Calculated properties

crystal; symmetry; theory; bulk elastic modulus [GPa]; measured
Li4B3C5; Cmm2; r2SCAN; 173; -
Sr2MgSnO6; Fm-3m; r2SCAN; 122; -
bismuth scandium oxide; R3c; r²SCAN+rVV10; 101; -
BeAl2Ta2O9; Cc; r2SCAN; 199; -
Mn2Co4AlSn; R-3m; r2SCAN; 179; -
BaMg(TeO3)2; R-3; r2SCAN; 61; -
Ba3BiO; Pm-3m; r²SCAN+rVV10; 43; -
Ti2Nb3Co4CuGe4Si; I-4m2; r2SCAN; 177; -
TiFeRuSi; P4/nmm; r2SCAN; 256; -
SnBi3; Im-3m; r²SCAN+rVV10; 54; -
spinel zinc aluminum sulfide; -; r²SCAN+rVV10; 97; -
ordered K1.5Na1.5ScIn2O6; C2/m; r2SCAN; 105; -
In4AsP3; P63mc; r²SCAN+rVV10; 68; -
Cu7Be6; P4/m; r2SCAN; 156; -
LiScIrP; F-43m; r2SCAN; 143; -
ZrNbC2; P4/nmm; r2SCAN; 266; -
MgZr3C; Pm-3m; r2SCAN; 125; -
AgMnVO5; Pbam; r²SCAN+U; 142; -
InTaBr3; R-3; r2SCAN; 18; -
ordered Cs0.25Na0.75GaSb4; Pm; r²SCAN+rVV10; 26; -
Hg4Zn3Se2S5; C2; r2SCAN; 63; -
InSe; Pnnm; r²SCAN+rVV10; 32; InSe (phase not stated): bulk modulus 24 GPa
Dy4VMn3B16; Pm; r2SCAN; 198; -
germanium(II) selenide; P6_3mc; r²SCAN+rVV10; 25; GeSe (Pnma): bulk modulus 37.9 GPa